Computed values

CdZn15 (P-6m2) | r2SCAN+rVV10 | theoretical energy band gap: 0.00 eV
Ni2VPb (Pmm2) | r²SCAN | average volume per atom: 16.4 Å³ per atom
Ca3(PO4)2 (P-1) | r²SCAN | bulk elastic modulus: 74 GPa [experimental value: Ca3(PO4)2 (R-3m): bulk modulus 100.2 GPa (powder, 300 K, synchrotron XRD in diamond-anvil cell to 40 GPa)]
NaSc6RuI12 (R-3) | r2SCAN+rVV10 | density: 4.80 g/cm^3 | formation energy ΔEcp relative to the most competing phases: 13 meV per atom | E_coh per atom: 3.82 eV/atom
SbSBr (Pnma) | HSE | theoretical lowest direct bandgap: 2.57 eV | theoretical Eg^SOC: 2.30 eV [experimental value: band gap 2.22 eV, band gap 2.22 eV (SbSI type)]
(11-1) BeSiAsP surface (Cc) | r²SCAN | surface formation energy: 1.16 J/m^2
rock-salt SnSe (Fm-3m) | r2SCAN+rVV10 | average volume per atom: 26.8 Å³ per atom [experimental value: volume 27.27 Å³/atom (diffraction)]
AlSi3C3N (P3m1), B incorporated on the Si sublattice | r2SCAN, against HSE06's band edges | position of the defect's donor level below E_CBM: 3.11 eV | acceptor charge transition level referenced to the VBM: 1.03 eV | min(ET − EV, EC − ET) for the deepest defect level: 1.03 eV | acceptor-related emission peak energy: 1.20 eV | classical carrier capture barrier ΔEb: 0.39 eV
Ag2SiF6 (C2/m) | HSE | theoretical lowest direct bandgap: 4.76 eV | theoretical Eg^SOC: 4.44 eV
Cs2MgGeTe2Se2 (P-42_1m) | r2SCAN for the defects, against the other code's G0W0 band edges (remark: relaxed again to a volume 10% larger than its try's) | n-type dopability limit EC − EF (EC from one-shot GW): 1.14 eV
Ba3AgTeO6Cl (P2_1/m) | r²SCAN | E_f: -2.19 eV/atom
Cs2Ca6Au2PbSb3 (P4mm) | r2SCAN+rVV10 | shear modulus μ: 13 GPa | Young's modulus E: 35 GPa
(0001) Ni5Pt3O12 surface (R3c), slab: large | learned potential, on a structure that it relaxed and DFT didn't | H2O adsorption energy E_ads by machine-learned force field (MLFF-optimised geometry, not re-optimised with DFT): -1.08 eV | NH3 adsorption energy E_ads by machine-learned force field (MLFF-optimised geometry, not re-optimised with DFT): -1.38 eV | MLIP adsorption energy difference (H2O minus NH3) on an MLIP-relaxed structure without DFT relaxation: 0.30 eV
(11-20) La3Mg3Ni2Ag surface (P-62m), spin-unpolarized | GGA-PBEsol | surface formation energy: 0.93 J/m^2
Mg24CrV5O30 (C2/m) | r2SCAN+U | shear modulus μ: 107 GPa | Young's modulus E: 265 GPa
NiAs-type MgTe (P6_3/mmc) | HSE | theoretical energy band gap: 1.49 eV [experimental value: MgTe (phase not stated): band gap 3.6 eV]